Task: estimate the r2SCAN meta-GGA result for potassium vanadium sulfide (KV$_{4}$S$_{8}$) (R3m).
Answer: calculated band-gap energy 0.00 eV

Task: estimate the HSE06 hybrid DFT result for Mn2As2O7 (C2/c).
Answer: calculated band-gap energy 3.35 eV

Q: What does r2SCAN meta-GGA give for hafnium platinum nitride (Hf$_{2}$PtN) (Cmcm)?
A: The calculated band-gap energy is 0.00 eV.

Task: estimate the HSE06 hybrid DFT result for CuCd3InS5 (C2).
Answer: calculated band-gap energy 1.11 eV

Task: estimate the HSE06 hybrid DFT result for Rb$_{2}$Se (rubidium selenide) (Pnma).
Answer: calculated band-gap energy 2.64 eV

Task: estimate the HSE06 hybrid DFT result for Bi$_{2}$CrV$_{2}$WO$_{14}$ (P$\bar{1}$).
Answer: calculated band-gap energy 2.23 eV

Task: estimate the HSE06 hybrid DFT result for Ga$_{2}$Ge$_{2}$S$_{5}$ (Pna2$_{1}$).
Answer: calculated band-gap energy 2.75 eV

Q: What does r2SCAN meta-GGA give for Zn$_{4}$Ti$_{3}$Ge$_{3}$O$_{16}$ (P1)?
A: The calculated band-gap energy is 2.49 eV.

Q: What does r2SCAN+rVV10 give for Y$_{3}$SbSe$_{3}$ (I4$_{1}$32)?
A: The calculated band-gap energy is 0.59 eV.

Task: estimate the r2SCAN meta-GGA result for intermetallic Pd$_{7}$PtIn$_{2}$Al$_{2}$ (Pm).
Answer: calculated band-gap energy 0.00 eV

Task: estimate the DD-r2SCANH with spin-orbit coupling result for Be$_{8}$Sn$_{5}$Se$_{10}$Cl$_{16}$ (P$\bar{1}$).
Answer: calculated band-gap energy 2.19 eV

Task: estimate the HSE06 hybrid DFT result for KNbO2 (P-62m).
Answer: calculated band-gap energy 1.85 eV

Task: estimate the HSE06 hybrid DFT result for Li2TeS3 (P21/c).
Answer: calculated band-gap energy 1.80 eV
Measurements on it find a band gap of 1.95 eV (powder, diffuse reflectance).

Q: What does HSE06 hybrid DFT give for Cu$_{2}$GeS$_{3}$ (copper germanium sulfide) (Imm2)?
A: The calculated band-gap energy is 0.65 eV.
When Cu2GeS3 (Cc) is measured, the band gap is 1.65 eV (powder, 295 K, quantum-efficiency edge).

Task: estimate the r2SCAN0 result for K$_{3}$Na$_{3}$(BO$_{3}$)$_{2}$ (R$\bar{3}$c).
Answer: calculated band-gap energy 4.94 eV

Task: estimate the HSE06 hybrid DFT result for yttrium copper aluminum oxide (YCu$_{3}$Al$_{4}$O$_{12}$) (Im$\bar{3}$).
Answer: calculated band-gap energy 2.89 eV

Q: What does r2SCAN+rVV10 give for barium lanthanum magnesium selenide (BaLa$_{2}$MgSe$_{5}$) (Pnma)?
A: The calculated band-gap energy is 1.98 eV.

Q: What does HSE06 hybrid DFT give for Li$_{2}$H$_{4}$TeO$_{6}$ (P1)?
A: The calculated band-gap energy is 5.15 eV.

Q: What does HSE06 hybrid DFT give for GaPHF (P-3m1)?
A: The calculated band-gap energy is 2.90 eV.

Q: What does DD-r2SCANH with spin-orbit coupling give for rutile-type zirconia (P4$_{2}$/mnm)?
A: The calculated band-gap energy is 6.03 eV.
In the lab, ZrO2 (phase not stated) shows a band gap of 5.8 eV (gate oxide).

Task: estimate the r2SCAN meta-GGA result for lead hafnium oxide (Pb$_{3}$Hf$_{2}$O$_{10}$) (P2$_{1}$/c).
Answer: calculated band-gap energy 0.45 eV

Task: estimate the r2SCAN meta-GGA result for iron telluride (Fe$_{3}$Te$_{4}$) (R$\bar{3}$).
Answer: calculated band-gap energy 0.00 eV

Q: What does r2SCAN+rVV10 give for Na$_{2}$Li$_{2}$Ru$_{7}$Ga$_{2}$Al$_{6}$ (P4/nmm) (no spin)?
A: The calculated band-gap energy is 0.00 eV.

Task: estimate the r2SCAN meta-GGA result for Pb$_{3}$Bi$_{24}$HfTe$_{12}$Se$_{12}$S$_{4}$ (Cm).
Answer: calculated band-gap energy 0.00 eV

Q: What does r2SCAN+rVV10 give for LiCa$_{2}$IBr$_{2}$ClF (P2$_{1}$/m)?
A: The calculated band-gap energy is 3.72 eV.

Q: What does HSE06 hybrid DFT give for magnesium zinc oxide (Mg$_{2}$ZnO$_{3}$) (C2/m)?
A: The calculated band-gap energy is 5.01 eV.

Q: What does HSE06 hybrid DFT give for magnesium tin sulfide (MgSnS$_{3}$) (Cmc2$_{1}$)?
A: The calculated band-gap energy is 2.53 eV.

Q: What does HSEsol give for Na$_{2}$Li$_{2}$Sr$_{2}$CaSi$_{2}$N$_{6}$ (Cm)?
A: The calculated band-gap energy is 3.19 eV.

Task: estimate the HSE06 hybrid DFT result for Li4CdTe3 (C2221).
Answer: calculated band-gap energy 2.73 eV

Q: What does r2SCAN meta-GGA give for CuGeTeO$_{6}$ (C2)?
A: The calculated band-gap energy is 0.98 eV.

Q: What does HSE06 hybrid DFT give for calcium gallium phosphide (Ca$_{3}$Ga$_{2}$P$_{4}$) (Pnnm)?
A: The calculated band-gap energy is 1.32 eV.

Q: What does HSE06 hybrid DFT give for zirconium rhodium tin antimonide (ZrRh$_{2}$SnSb$_{2}$) (P$\bar{4}$2m)?
A: The calculated band-gap energy is 0.00 eV.